Computed values

| formula | symmetry | method | result | measured |
|---|---|---|---|---|
| C5H10Cl3MoO2 | P-1 | r2SCAN+rVV10 | electron density of states mass 9.0 m_e; effective density of conduction states at 300 K 6.8e+20 per cm³; distance to the next conduction band of its spin 0.00 eV; distance to the conduction bottom of the other spin 0.19 eV; hole mass 15 m_e; hole density of states mass 9.5 m_e | - |
| Sr3Ag4Ga2 | C2/m, monoclinic | r2SCAN | field gradient Vzz (Ga) 6.57 ×10²¹ V/m²; field gradient's asymmetry (Ga) 0.36; quadrupole coupling size (Ga) 27.2 MHz; highest NQR line (Ga) 13.9 MHz | - |
| ZnGaF5 | Immm, orthorhombic | HSE06 | theoretical band gap 6.56 eV | - |
| Cs3TeO4F | P-43m, cubic | r2SCAN+rVV10 | energy above hull 23 meV/atom; cohesive energy 3.76 eV/atom; density 4.42 g/cm³; formation energy with spin-orbit coupling -1.851 eV/atom | - |
| LaRh2Si | Cmcm, orthorhombic | r2SCAN | states at the Fermi level 0.40 per eV per atom | - |
| Be2SnGeP4 | I-4 | r2SCAN shifted to the HSE06 gap | refractive index at long wavelengths 3.06; electronic permittivity 9.38; refractive index at 589 nm 3.39; birefringence at long wavelengths 0.078; birefringence at 589 nm 0.111; onset of direct absorption at 1 per μm 2.70 eV | - |
| SnGe4O9 | C2, monoclinic | r2SCAN | electron effective mass 1.50 electron masses | - |
| LaY2Sb3 | P-3m1, trigonal | r2SCAN+rVV10 | bulk modulus 63 GPa | - |
| Ba2MgBi2 | Cmc21, orthorhombic | r2SCAN+rVV10 shifted to the HSE06 gap | theoretical onset above band gap 0.15 eV; onset of direct absorption at 10 per μm 1.85 eV; direct absorption at 589 nm 21 per μm; efficiency of an ideal solar cell 0.5 μm thick by direct absorption 26.7 % | - |
| Tl2ZrF6 | P42/mnm, tetragonal | r2SCAN | electron density of states mass 2.3 m_e; effective density of conduction states at 300 K 9e+19 per cm³; distance to the next conduction band 0.00 eV; hole mass 1.5 m_e; hole density of states mass 1.5 m_e; effective density of valence states at 300 K 4.5e+19 per cm³ | - |
| Ba2Pd5Sn4 | Fmmm, orthorhombic | r2SCAN | permittivity at 633 nm (ε1) -1.4; permittivity at 633 nm (ε2) 11 | - |
| SrNiPdGe2 | I-4m2 | r2SCAN | nearest neighbours (Ni–Ge) 2.45 Å; nearest neighbours (Pd–Ge) 2.45 Å; nearest neighbours (Sr–Ge) 3.33 Å | - |
| Ti6IrTe2 | P-62m, hexagonal | r2SCAN | mean Bader basin volume (Ti) 12.5 Å³; mean Bader basin volume (Ir) 28.2 Å³; mean Bader basin volume (Te) 29.2 Å³ | - |
| Cm2SiAt2 | P-3m1 | r2SCAN+rVV10 | sunlight absorbed by an opaque piece 72 %; daylight through a 10 nm film 58 %; width of hyperbolic range 0.00 eV; mean interband ε2 from 800 to 2500 nm 5.9 | - |
| TiNb | Pmma, orthorhombic | r2SCAN | resistivity times mean free path along worst axis 28.5 ×10⁻¹⁶ Ω m² | - |
| BaMg2Ag2 | I4/mmm, tetragonal | r2SCAN | shear modulus 14.3 GPa; Young's modulus 38.2 GPa; Poisson ratio 0.33; density 5.02 g/cm³; hydrostatic bulk modulus 38.4 GPa; universal anisotropy index 0.45 | - |
| LaAgZn11 | C2/m, monoclinic | r2SCAN | elastic constant (C11) 138 GPa; elastic constant (C12) 59.3 GPa; elastic constant (C13) 59.9 GPa; elastic constant (C22) 148 GPa; elastic constant (C23) 61.6 GPa; elastic constant (C33) 151 GPa | - |
| Sr8Cu4Mn6O15S4 | C2/m, monoclinic | r2SCAN | magnetisation 0.16 T; spin polarisation at Fermi level 49 % | - |
| Sr2MnPdO6 | R-3, rhombohedral | r2SCAN+U | mean spins with what they induce (Mn) 3 μB | - |
| La2Zn3In5 | Ibam | r2SCAN | field gradient Vzz (La) 4.91 ×10²¹ V/m²; field gradient's asymmetry (La) 0.08; quadrupole coupling size (La) 24.4 MHz; highest NQR line (La) 5.24 MHz | - |
| TaW5 | C2/m | r2SCAN | interband ε2 (0.5 eV) 36; interband ε2 (0.75 eV) 27; interband ε2 (1 eV) 34; interband ε2 (1.25 eV) 33; interband ε2 (1.5 eV) 29; interband ε2 (2 eV) 24 | - |
| Ba2CuRhO6 | C2/m, monoclinic | r2SCAN | mean Bader charge (Ba) 1.62 e; mean Bader charge (Cu) 1.33 e; mean Bader charge (Rh) 1.81 e; mean Bader charge (O) -1.06 e | - |
| NiPt | C2/m | r2SCAN | magnetisation 0.56 T; spin polarisation at Fermi level -69 % | Ni0.5Pt0.5 (alloy, Fm-3m): saturation moment per atom 0.22 μB (average moment per atom) |
| Mn2RhPd9 | P4/mmm, tetragonal | r2SCAN | elastic constant (C11) 229 GPa; elastic constant (C12) 145 GPa; elastic constant (C13) 148 GPa; elastic constant (C33) 230 GPa; elastic constant (C44) 90.9 GPa; elastic constant (C66) 94.5 GPa | - |
| Pu2SeF4 | R-3m, rhombohedral | r2SCAN | electron density of states mass 2.4 m_e; effective density of conduction states at 300 K 9.6e+19 per cm³; distance to the next conduction band of its spin 0.21 eV; distance to the conduction bottom of the other spin 1.62 eV; hole mass 2.1 m_e; hole density of states mass 2.3 m_e | - |
| NaAuSnTe2 | P2/c, monoclinic | r2SCAN+rVV10 | sunlight absorbed by an opaque piece 60 %; daylight through a 10 nm film 32 %; width of hyperbolic range 0.00 eV; mean interband ε2 from 800 to 2500 nm 5.7 | - |
| La3Ni8Ga | R3m, rhombohedral | r2SCAN | electrons per atom (filled shells, Ga 4s) 1.3; band centre from the Fermi level (filled shells, Ga 4s) -6.51 eV; electrons per atom (filled shells, Ga 4p) 2.2; band centre from the Fermi level (filled shells, Ga 4p) -3.34 eV | - |
| Y4InSnC2 | P-6m2, hexagonal | r2SCAN | volume 22.8 Å³ per atom | - |
| AuAlSn | P4/nmm, tetragonal | r2SCAN | unscreened plasma energy of free electrons 8.03 eV; least unscreened plasma energy over polarisations 6.05 eV; lowest plasmon 14.80 eV; plasmonic quality −ε1/ε2 at 633 nm 0.74; sunlight absorbed by an opaque piece 23 %; daylight through a 10 nm film 14 % | - |
| La2TiIr3Ge4 | P-4m2, tetragonal | r2SCAN | mean interband ε2 from 800 to 2500 nm 29 | - |
| Pb2UO2(PO4)2 | P-1 | HSE06 | theoretical band gap 3.60 eV | - |
| CsLiNp2Se4 | Cmcm, orthorhombic | r2SCAN+rVV10 | energy above hull 0.0 meV/atom; cohesive energy 4.64 eV/atom; density 6.59 g/cm³; formation energy with spin-orbit coupling -1.662 eV/atom | - |